Task: estimate the DFT-r2SCAN result for Au3Mg [Pm-3m].
Answer: formation energy -0.39 eV per atom

Task: estimate the r2SCAN+rVV10 result for InSSc2 [R-3m].
Answer: formation energy -1.34 eV per atom

Q: What does DFT-r2SCAN give for CrV4W [Cmmm]?
A: The formation energy is 0.00 eV per atom.

Q: What does DFT-r2SCAN give for Cu3Ga [I4/mmm]?
A: The formation energy is -0.10 eV per atom.

Task: estimate the r2SCAN+U result for Ba2Cu2O5 [Pna21].
Answer: formation energy -1.74 eV per atom

Task: estimate the DFT-r2SCAN result for AlCuY [P-62m].
Answer: formation energy -0.49 eV per atom

When K2S (Fm-3m) is measured, the formation enthalpy is -1.315 eV/atom (powder, 298.15 K, National Bureau of Standards selected value from evaluated thermochemical measurements).
Task: estimate the r2SCAN+rVV10 result for K2S [Fm-3m].
Answer: formation energy -1.27 eV per atom

Task: estimate the DFT-r2SCAN result for CrHgO6Te [P312].
Answer: formation energy -1.27 eV per atom

Q: What does r2SCAN+rVV10 give for CsErS2 [R-3m]?
A: The formation energy is -2.17 eV per atom.

Task: estimate the r2SCAN+rVV10 result for Ga4In2O9 [C2/m].
Answer: formation energy -2.06 eV per atom

Task: estimate the DFT-r2SCAN result for La2MgO12Sr2Ti3 [P1].
Answer: formation energy -3.51 eV per atom

Task: estimate the DFT-r2SCAN result for Hf3Ni4Si4 [Immm].
Answer: formation energy -0.87 eV per atom

Q: What does HSEsol give for GeTe2 [I-42d]?
A: The formation energy is -0.03 eV per atom.

Task: estimate the DFT-r2SCAN result for HgInNa [Pnma].
Answer: formation energy -0.26 eV per atom

Q: What does DFT-r2SCAN give for MnCo3Ge2 [P-3m1]?
A: The formation energy is -0.19 eV per atom.

Q: What does HSE06+D3 give for CuAu-ordered AlAs2In [P-4m2]?
A: The formation energy is -0.41 eV per atom.

Q: What does DFT-r2SCAN give for HgIn4P4S [R3m]?
A: The formation energy is -0.36 eV per atom.

Q: What does DFT-r2SCAN give for AgCa2Pt2 [Immm]?
A: The formation energy is -0.82 eV per atom.

Q: What does DFT-r2SCAN give for double perovskite Ba2MnMoO6 [Fm-3m]?
A: The formation energy is -2.68 eV per atom.

Task: estimate the r2SCAN+U result for MgNiO2 [P4/mmm].
Answer: formation energy -2.16 eV per atom

Task: estimate the DFT-r2SCAN result for HfPt6Sc [P63/mmc].
Answer: formation energy -1.12 eV per atom

Task: estimate the DFT-HSE06 result for CaI4Sn [P2/m].
Answer: formation energy -1.18 eV per atom

Task: estimate the DFT-r2SCAN result for As2Pa [P4/nmm].
Answer: formation energy -1.06 eV per atom

Task: estimate the DFT-r2SCAN result for Sc5Se4S [R-3m].
Answer: formation energy -1.89 eV per atom

Q: What does DFT-r2SCAN give for Pd6PrTh [Fm-3m]?
A: The formation energy is -0.90 eV per atom.

Q: What does DFT-r2SCAN give for Mg2AuGa3 [P3m1]?
A: The formation energy is -0.26 eV per atom.

Q: What does r2SCAN+rVV10 give for NdBrF2 [P21/m]?
A: The formation energy is -3.73 eV per atom.

Task: estimate the DFT-r2SCAN result for Cu2HgIn2S5 [Cm].
Answer: formation energy -0.55 eV per atom

Q: What does DFT-r2SCAN give for La2AlTe [C2/m]?
A: The formation energy is -0.96 eV per atom.

Q: What does DFT-HSE06 give for InMg2N4Sb [Pmn21]?
A: The formation energy is -0.30 eV per atom.

Q: What does DFT-r2SCAN give for In2SSe2 [P61]?
A: The formation energy is -0.70 eV per atom.

Q: What does r2SCAN+rVV10 give for Ge2O6Sn [C2/c]?
A: The formation energy is -1.81 eV per atom.